First-principles data

Fe2P-type Pd$_2$Si (-2% biaxial strain in the (10-10) plane) was studied in mBEEF, where its near-Fermi-level density of states (DOS, window half-width ≈ 0.2 eV) equals 0.194 states/eV per atom.
MnFeCoNi$_5$ [Amm2, No. 38] was studied in v2-sregTM, where its near-Fermi-level density of states (DOS, window half-width ≈ 0.2 eV) equals 0.565 states/eV per atom, its near-E$_F$ spin polarization equals -26.26 % and its maximum local spin moment equals 3.309 Bohr magnetons.
V$_2$RuPt$_3$Si$_4$ [P-4m2, No. 115] (at 15 GPa) was studied in LAK, where its near-Fermi-level density of states (DOS, window half-width ≈ 0.2 eV) equals 0.392 states/eV per atom, its near-E$_F$ spin polarization equals -19.14 % and its maximum local spin moment equals 1.582 Bohr magnetons.
PtRhNiAl$_3$ [P4mm, No. 99] (-2.4% uniaxial strain along [110]) was studied in HISS+SOC, where its near-Fermi-level density of states (DOS, window half-width ≈ 0.2 eV) equals 0.223 states/eV per atom, its elastic strain energy equals 4.703 meV per atom and its tension-positive uniaxial stress equals -4.414 GPa.
AsAl$_3$N$_3$Sb [Cm, No. 8] (on the lattice of InAl3N3Sb) was studied in optB88-vdW, where its near-Fermi-level density of states (DOS, window half-width ≈ 0.2 eV) equals 0.114 states/eV per atom.
Mn$_2$CoGe [F-43m, No. 216] (at 4 GPa) was studied in DFT (r2SCAN) (remark: doubtful), where its near-Fermi-level density of states (DOS, window half-width ≈ 0.2 eV) equals 0.463 states/eV per atom, its average electron speed at the Fermi level equals 2.637 10⁵ m/s, its near-E$_F$ spin polarization equals 91.77 % and its maximum local spin moment equals 3.369 Bohr magnetons.
Within v2-sregTM, Bi$_6$In$_2$N [Fm-3m, No. 225] (remark: doubtful) is found to have a near-Fermi-level density of states (DOS, window half-width ≈ 0.2 eV) of 0.589 states/eV per atom.
Within hybrid DFT (HSE06), SnSbSe$_2$ [P2$_1$/m, No. 11] (-1% biaxial strain in the (001) plane) is found to have a near-Fermi-level density of states (DOS, window half-width ≈ 0.2 eV) of 0.156 states/eV per atom.
CaCoNiGe$_2$ [I-4m2, No. 119] was studied in MGGAC, where its near-Fermi-level density of states (DOS, window half-width ≈ 0.2 eV) equals 0.458 states/eV per atom, its near-E$_F$ spin polarization equals 11.37 % and its maximum local spin moment equals 1.201 Bohr magnetons.
Co$_3$Ge$_2$S$_2$ [R-3m, No. 166] (+2.25% shear strain between [0001] and [1-100]) was studied in AM05, where its near-Fermi-level density of states (DOS, window half-width ≈ 0.2 eV) equals 0.688 states/eV per atom, its near-E$_F$ spin polarization equals 2.38 % and its maximum local spin moment equals 0.034 Bohr magnetons.
Within DFT (r2SCAN), CdSnSTe [P4/mmm, No. 123] (at 2 GPa) is found to have a near-Fermi-level density of states (DOS, window half-width ≈ 0.2 eV) of 0.153 states/eV per atom and an average electron speed at the Fermi level of 7.947 10⁵ m/s.
Ca$_2$Au$_3$P [R-3m, No. 166] was studied in hybrid DFT (HSE06), where its near-Fermi-level density of states (DOS, window half-width ≈ 0.2 eV) equals 0.364 states/eV per atom.
BaCaSnBiO$_6$ [F-43m, No. 216] was studied in rSCAN, where its near-Fermi-level density of states (DOS, window half-width ≈ 0.2 eV) equals 0.108 states/eV per atom.
Within DFT (LDA), Ni$_2$CuPb [Fm-3m, No. 225] is found to have a near-Fermi-level density of states (DOS, window half-width ≈ 0.2 eV) of 0.543 states/eV per atom and an average electron speed at the Fermi level of 6.122 10⁵ m/s.
SnTe [P63/mmc] was studied in TASK, where its near-Fermi-level density of states (DOS, window half-width ≈ 0.2 eV) equals 0.085 states/eV per atom.
Within DFT-PBEsol, MnCdAl$_2$ [I4/mmm, No. 139] (remark: not the ground state) is found to have a near-Fermi-level density of states (DOS, window half-width ≈ 0.2 eV) of 0.446 states/eV per atom, an average electron speed at the Fermi level of 2.699 10⁵ m/s, a maximum local spin moment of 1.518 Bohr magnetons, a magneto-crystalline anisotropy energy (MAE) per volume (positive values favour an easy axis) of -0.415 MJ/m³ and an atomic orbital magnetic moment (most magnetic element) of 0.027 Bohr magnetons.
Ti$_4$NiAg [P4/mmm, No. 123] was studied in DFT (r2SCAN), where its near-Fermi-level density of states (DOS, window half-width ≈ 0.2 eV) equals 0.663 states/eV per atom.
ordered Y$_2$Se$_{0.5}$Te$_{2.5}$ [C2/m, No. 12] (+2.4% biaxial strain in the (010) plane) was studied in DFT (LDA), where its near-Fermi-level density of states (DOS, window half-width ≈ 0.2 eV) equals 0.152 states/eV per atom.
Cu$_3$AsS$_4$ [P-43m, No. 215] (-1% biaxial strain in the (111) plane) was studied in DFT (r2SCAN), where its near-Fermi-level density of states (DOS, window half-width ≈ 0.2 eV) equals 0.254 states/eV per atom, its elastic strain energy equals 1.935 meV per atom and its mean biaxial stress (tension positive) equals -1.568 GPa.
SrRh$_2$SiGe [I4mm, No. 107] was studied in DFT-PBEsol, where its near-Fermi-level density of states (DOS, window half-width ≈ 0.2 eV) equals 0.314 states/eV per atom, its arithmetic mean of the Voigt and Reuss shear moduli equals 69.44 GPa, its Hill-averaged Young's modulus equals 169.8 GPa, its energy difference ΔE with respect to the Cm phase equals -3.76 meV per atom, its ν$_H$ equals 0.223 and its aggregate compressional wave velocity V$_P$ equals 5.169 km/s.
Within DFT (LDA), CrMnPt$_6$ [P4/mmm, No. 123] is found to have a near-Fermi-level density of states (DOS, window half-width ≈ 0.2 eV) of 1.123 states/eV per atom, a near-E$_F$ spin polarization of 54.10 % and a maximum local spin moment of 3.553 Bohr magnetons.
Nb$_4$W$_2$CoNi [R-3m, No. 166] (-1% biaxial strain in the (0001) plane) was studied in DFT (LDA), where its near-Fermi-level density of states (DOS, window half-width ≈ 0.2 eV) equals 0.916 states/eV per atom, its near-E$_F$ spin polarization equals 13.19 %, its maximum local spin moment equals 0.614 Bohr magnetons, its elastic strain energy equals 3.485 meV per atom and its mean biaxial stress (tension positive) equals -3.707 GPa.
TiAgAl$_3$ [P3m1, No. 156] was studied in WC, where its near-Fermi-level density of states (DOS, window half-width ≈ 0.2 eV) equals 0.641 states/eV per atom.
Within HISS+SOC, Ru$_2$PtNiAl$_4$ [P4mm, No. 99] is found to have a near-Fermi-level density of states (DOS, window half-width ≈ 0.2 eV) of 0.220 states/eV per atom.
Within DFT-PBEsol, ErRhIn$_5$ [P4/mmm, No. 123] is found to have a near-Fermi-level density of states (DOS, window half-width ≈ 0.2 eV) of 1.505 states/eV per atom, a near-E$_F$ spin polarization of -79.38 % and a maximum local spin moment of 2.411 Bohr magnetons.
Within DFT (r2SCAN), TiCo$_2$Sn [P4/mmm, No. 123] (-0.5% biaxial strain in the (001) plane) is found to have a near-Fermi-level density of states (DOS, window half-width ≈ 0.2 eV) of 0.199 states/eV per atom, an average electron speed at the Fermi level of 5.562 10⁵ m/s, a near-E$_F$ spin polarization of 78.80 %, a maximum local spin moment of 1.284 Bohr magnetons, an elastic strain energy of 0.636 meV per atom and a mean biaxial stress (tension positive) of -1.444 GPa. Experimentally, unstrained TiCo2Sn (Fm-3m) has an ordered moment of 1.03 μB (for Co, Moment per Co).
Ni$_6$AgAl$_2$ [Fmmm, No. 69] (on the lattice of Pd6AgAl2) was studied in HSE12s, where its near-Fermi-level density of states (DOS, window half-width ≈ 0.2 eV) equals 0.517 states/eV per atom.
Within DFT-PBEsol, AlB$_3$NP$_3$ [Pm, No. 6] is found to have a near-Fermi-level density of states (DOS, window half-width ≈ 0.2 eV) of 0.118 states/eV per atom.
Within DFT-PBEsol, MnAl$_2$Ge [Cmcm, No. 63] (-1.5% biaxial strain in the (010) plane) is found to have a near-Fermi-level density of states (DOS, window half-width ≈ 0.2 eV) of 0.463 states/eV per atom, a near-E$_F$ spin polarization of -36.98 %, a maximum local spin moment of 0.649 Bohr magnetons, an elastic strain energy of 4.744 meV per atom and a mean biaxial stress (tension positive) of -3.167 GPa.
C49 TiSi$_2$ [Cmcm, No. 63] was studied in OFR2, where its near-Fermi-level density of states (DOS, window half-width ≈ 0.2 eV) equals 0.259 states/eV per atom.
LuAgSi [P-62m, No. 189] was studied in DFT (r2SCAN), where its near-Fermi-level density of states (DOS, window half-width ≈ 0.2 eV) equals 0.127 states/eV per atom.
TiGa$_2$ [Cmmm, No. 65] (-1.2% uniaxial strain along [010]) was studied in AM05, where its near-Fermi-level density of states (DOS, window half-width ≈ 0.2 eV) equals 0.385 states/eV per atom.